Simulation summary

ordered Rb3Ga0.5Al0.5O3 [Cm, no. 8] / MACE-MPA-0 (machine-learned potential) (remark: without LO-TO splitting) / top optical phonon 656 cm⁻¹
rhombohedral Sb [R-3m] / DFT-PBE (remark: without LO-TO splitting) / top optical phonon 146 cm⁻¹ [measured: highest zone-centre phonon 150.1 cm⁻¹ (rhombohedral beta-antimony, Raman microscopy)]
CsKMgSe2 [P-4m2, no. 115], using the CsKMgTe2 cell parameters / DFT-PBEsol (remark: without LO-TO splitting) / top optical phonon 208 cm⁻¹
CaCdO2 [P4/mmm, no. 123] / DFT-PBE (remark: without LO-TO splitting) / top optical phonon 376 cm⁻¹
ZrGeO4 [Cmmm] / AM05 (remark: without LO-TO splitting) / top optical phonon 767 cm⁻¹ [measured: ZrGeO4 (I41/a): highest zone-centre phonon 802 cm⁻¹ (powder, Raman spectroscopy)]
NaI [Fm-3m] / DFT-PBEsol (remark: without LO-TO splitting) / top optical phonon 119 cm⁻¹ [measured: NaI (Fm-3m): highest zone-centre phonon 115 cm⁻¹ (film, far-infrared transmission)]
ordered AgPS1.5Te1.5 [Cm, no. 8] / MACE-MPA-0 (machine-learned potential) (remark: without LO-TO splitting) / top optical phonon 480 cm⁻¹
ordered Ge0.75Si0.25 [P-4m2, no. 115] / Tersoff (force field) (remark: without LO-TO splitting) / top optical phonon 434 cm⁻¹
TiZr2TaSi4 [Pmmm, no. 47] / PET-OMAD-S (machine-learned potential) (remark: without LO-TO splitting) / top optical phonon 369 cm⁻¹
C16 Zr2Fe, [100] axis strained by +1.5%, remaining dimensions unchanged / DFT-PBEsol (remark: without LO-TO splitting) / top optical phonon 248 cm⁻¹
MgAg2 [Cmcm, no. 63] / DFT-PBEsol (remark: without LO-TO splitting) / top optical phonon 262 cm⁻¹
Sn7C [P-43m], -4.5% biaxial strain in the (001) plane, other dimensions held / DFT-PBE (remark: without LO-TO splitting) / top optical phonon 474 cm⁻¹